rhombohedral FeV3O7 (No. 148); PBE+U; magnetic moment per atom: 0.09 μB per atom
trigonal Ag4ClI3 (No. 156), +4.5% shear strain between [1-100] and [0001]; HSE06@PBE; calculated direct gap E_g,dir: 2.021 eV
tetragonal TaRu (No. 123), +2% biaxial strain in the (001) plane; DFT (PBE); calculated VBM–CBM gap: 0.00 eV
orthorhombic WRu (No. 65), on the lattice of WMo; DFT-LDA; average DOS within approximately ±0.2 eV of the Fermi level: 1.267 states/eV per atom; Fermi-surface average of v_F: 4.225 10⁵ m/s
tetragonal TiWO5 (No. 107), at 10 GPa; DFT (PBEsol); V/N: 16.0 Å^3/atom
W2S3Se, 2D slab; DFT (r2SCAN) (remark: doubtful); ionisation energy: 5.55 eV
orthorhombic La2AlInGeSi (No. 44), -0.75% uniaxial strain along [100]; DFT-LDA; average DOS within approximately ±0.2 eV of the Fermi level: 0.249 states/eV per atom
orthorhombic Ga5P2Bi3 (No. 44); DFT (PBE); ΔH_f: -0.09 eV per atom
orthorhombic B2Al3P2As3 (No. 44); PET-MAD-S 1.6 (machine-learned potential); Hill-averaged shear modulus G_H: 61.98 GPa; Young's modulus (Voigt–Reuss–Hill average): 151.6 GPa; Poisson's ratio ν_H in the Hill approximation: 0.223; hardness (Vickers, empirical estimate): 9.360 GPa; polycrystalline P-wave velocity: 6.981 km s⁻¹; v_t (polycrystal): 4.168 km s⁻¹
cubic vanadium metal (No. 229), at 5 GPa; DFT (PBEsol); a: 2.936 Å; crystal density: 6.685 g/cm3; average nearest-neighbor distance: 2.543 Å; shortest V nearest-neighbour distance: 2.543 Å; longest V–X distance (X = first-shell neighbor): 2.543 Å; volume change: -2.402 %; vs measured: V (Im-3m) at ambient pressure: density 6100 kg/m³ (at STP); V (bcc, Im-3m) at ambient pressure: a = 3.04 Å
monoclinic BaTiTe3 (No. 6); DFT (PBE) (remark: doubtful); average DOS within approximately ±0.2 eV of the Fermi level: 0.282 states/eV per atom
Hg2SeTe (Pmc21); DFT (PBEsol); V/N: 31.8 Å^3/atom
hexagonal Nb2PAs (No. 187); DFT (PBE); ΔH_f: -0.81 eV per atom
B2 nickel monosilicide; DFT (PBE) (remark: without LO-TO splitting); ω_max(Γ): 215 1/cm; vs measured: NiSi (Pnma): highest zone-centre phonon 398 cm⁻¹ (film, Raman scattering at room temperature)
ferroelectric orthorhombic zirconium(IV) oxide, +1% biaxial strain in the (001) plane; DFT (r2SCAN); hole effective mass m_h* harmonically averaged over directions: 1.925 m0; energy relative to the unstrained structure: 2.674 meV per atom; average of the two in-plane principal stresses (tension taken as positive): 4.075 GPa
In2SeS (Pm), -1% uniaxial strain along [100]; PBE+D3(BJ) (remark: doubtful); static dielectric constant: 10.5
monoclinic SiSn (No. 8); DFT (r2SCAN); shortest Sn nearest-neighbour distance: 2.597 Å; longest Sn–X distance (X = first-shell neighbor): 2.822 Å
GeBiSb3Te7 (P3m1), -1.2% biaxial strain in the (0001) plane; DFT (PBE); calculated direct gap E_g,dir: 0.243 eV
Al3InP4 (P-43m); GLLB-SC; hole effective mass m_h* harmonically averaged over directions: 0.391 m0
PbZrO3 (Pm-3m), on the lattice of PbTiO3; DFT (PBE); electron effective mass: 0.24 m0
BiSbS2 (P3m1), +1.2% biaxial strain in the (0001) plane; PET-OMat-S+D3(BJ) (machine-learned potential); energy relative to the unstrained structure: 1.690 meV per atom; average of the two in-plane principal stresses (tension taken as positive): 0.870 GPa
cubic lanthanum aluminium oxide, -1.5% uniaxial strain along [110]; GW (G₀W₀@PBE); calculated direct gap E_g,dir: 4.781 eV; vs measured: unstrained LaAlO3 (perovskite, R-3c): band gap 5.6 eV
monoclinic In2PAs (No. 6), Pm order with 56% unlike pairs; GFN1-xTB (tight binding); V/N: 27.3 Å^3/atom
orthorhombic NaCuH2S2 (No. 49), -0.5% biaxial strain in the (010) plane; DFT (r2SCAN); longest S–X distance (X = first-shell neighbor): 1.353 Å
orthorhombic SrBiCuO3 (No. 63); SevenNet-l3i5 (machine-learned potential); ΔH_f: -1.32 eV per atom
LaCu2AlO4 (C2/m); SevenNet-l3i5+D3(BJ) (machine-learned potential); lowest zone-center optical phonon frequency (negative if imaginary): 96.68 1/cm
θ-Al2O3 (C2/m), +1% biaxial strain in the (001) plane; rigid-ion Morse (force field); energy relative to the unstrained structure: 1.965 meV per atom; average of the two in-plane principal stresses (tension taken as positive): 3.528 GPa
rhombohedral Hg2SSe (No. 166); DFT-LDA (remark: without LO-TO splitting); ω_max(Γ): 197 1/cm
monoclinic Hf2Si2SO7 (No. 8); DFT (r2SCAN); V/N: 12.1 Å^3/atom
TiSeTe, sheet, on the lattice of MoSeTe; DFT (PBEsol); average DOS within approximately ±0.2 eV of the Fermi level: 0.783 states/eV per atom
monoclinic LiMnOF2 (No. 15); DFT (r2SCAN); largest single-site spin moment (m_max): 3.840 Bohr magnetons
tetragonal NaNdO2 (No. 141); DFT (PBE); largest single-site spin moment (m_max): 2.880 Bohr magnetons